Simulation summary

1. Ba₂ZnS₃ (Pnma): r2SCAN+rVV10 (remark: without LO-TO splitting) ω_max(Γ) 321 1/cm
2. YBiIrO₆ (P3̄1c): DFT-r2SCAN (remark: has imaginary modes; without LO-TO splitting) ω_max(Γ) 659 1/cm
3. Cs₂NaAsO₄ (P2₁/m): DFT-r2SCAN (remark: without LO-TO splitting) ω_max(Γ) 814 1/cm
4. YNb₃(PO₄)₆ (R3): DFT-r2SCAN (remark: without LO-TO splitting) ω_max(Γ) 1281 1/cm
5. CaCu₂SiSe₄ (I4̄2m): DFT-r2SCAN (remark: without LO-TO splitting) ω_max(Γ) 411 1/cm
6. Sr₂AgF₈ (Immm): DFT-r2SCAN (remark: without LO-TO splitting) ω_max(Γ) 591 1/cm
7. Gd₆OsO₁₂ (R3̄): DFT-r2SCAN (remark: without LO-TO splitting) ω_max(Γ) 730 1/cm
8. HfTi2S6 (P-31m): r2SCAN+rVV10 (remark: without LO-TO splitting) ω_max(Γ) 356 1/cm
9. MgSn₂F₆ (P2₁/c): DFT-r2SCAN (remark: without LO-TO splitting) ω_max(Γ) 493 1/cm
10. caesium hexafluorosilicate (Cs₂SiF₆) (Fm3̄m): DFT-r2SCAN (remark: without LO-TO splitting) ω_max(Γ) 718 1/cm [lab value: highest zone-centre phonon = 723 cm⁻¹ (powder, infrared absorption in Nujol mull)]
11. CeRhAs (Pnma): DFT-r2SCAN (remark: without LO-TO splitting) ω_max(Γ) 256 1/cm
12. ZrTi2O6 (Cm): DFT-r2SCAN (remark: without LO-TO splitting) ω_max(Γ) 807 1/cm